First-principles data

Formula & Space group & Case & observed & Functional & Remark & Result \\
\hline
CaZn2Sb2 (calcium zinc antimonide) & P-3m1 & (0001) biaxial strain, ε = +1.5% & unstrained CaZn2Sb2 (P-3m1): volume 25.50 Å³/atom (diffraction) & PET-MAD-S 1.6 (machine-learned potential) & - & volume 26.0 Å³/atom \\
VMoSeTe3 & - & isolated sheet, in-plane strain: +1.2%, biaxial & - & DFT (PBE) & - & density of states within about 0.2 eV of the Fermi level 0.477 states/eV per atom; spin polarisation near the Fermi level -27.32 %; largest spin moment on one atom 0.741 μB \\
CdZnCl4 & - & sheet, +1% biaxial strain in its plane & - & DFT (PBE) & - & energy relative to the unstrained cell 0.619 meV/atom; mean in-plane stress, positive in tension 0.456 N/m \\
rhombohedral lithium niobate & R3c & - & band gap 4.0 eV (trigonal) & DFT (PBE) & - & calculated band gap 3.53 eV \\
TiNbSi4 (titanium niobium silicide) & F222 & - & - & DFT (r2SCAN) & - & density of states within about 0.2 eV of the Fermi level 0.242 states/eV per atom \\
ZrNbSi2 (zirconium niobium silicide) & Pmc21 & - & - & MACE-MPA-0 (machine-learned potential) & - & formation energy -0.74 eV/atom \\
antiperovskite Ca3PbO & - & +1% uniaxial strain parallel to [110] & - & DFT (PBEsol) & - & energy relative to the unstrained cell 0.723 meV/atom; uniaxial stress, positive in tension 1.099 GPa \\
ordered W0.75Mo0.25Si2 & P2/m & - & - & DFT (PBE) & - & volume 13.7 Å³/atom \\
BaSrCuO3 & Imm2 & -2.25% biaxial strain in the (001) plane & - & DFT (PBEsol) & - & volume 15.2 Å³/atom \\
SnGe2SiO8 & Pmmm & (001) plane strained biaxially by +1.5%, remaining dimensions unchanged & - & DFT (PBE) & doubtful & mean electronic relative permittivity 4.608; long-wavelength refractive index (mean over directions) 2.147 \\
BaCaTiNbO6 & P4mm & at 15 GPa & - & PET-MAD-S 1.6 (machine-learned potential) & - & volume 11.8 Å³/atom \\
Co2NiPt2CuAl6 & Pmm2 & +0.8% uniaxial strain parallel to [001] & - & MACE-MPA-0 (machine-learned potential) & - & energy relative to the unstrained cell 0.247 meV/atom; uniaxial stress, positive in tension 0.799 GPa \\
SnSi3O8 & C2/m & -2% uniaxial strain along [010] & - & PET-OMat-S (machine-learned potential) & - & volume 9.0 Å³/atom \\
Zr2MoN3 (zirconium molybdenum nitride) & P-3m1 & (0001) biaxial strain, ε = +2% & - & PET-OMAD-S (machine-learned potential) & - & volume 11.3 Å³/atom \\
La2GeBr2 & R-3m & - & - & DFT (LDA) & - & bulk modulus 29 GPa \\
YGa2InN4 (yttrium gallium indium nitride) & Pmm2 & - & - & PET-OMat-S+D3(BJ) (machine-learned potential) & without LO-TO splitting & highest zone-center phonon 610 cm-1 \\